CdH10C8O12 (P-1): calculated and measured properties

Volume
- calculated, r2SCAN+rVV10: 9.44 Å³/atom
- lab: 9.99 Å³/atom (291 K, diffraction)